{"compound": "CdS", "space_group": "P63mc, hexagonal", "method": "BLYP+D3", "atomic volume [Å³/atom]": 25.3, "experiment": "CdS (F-43m): volume = 24.81 Å³/atom (diffraction)"}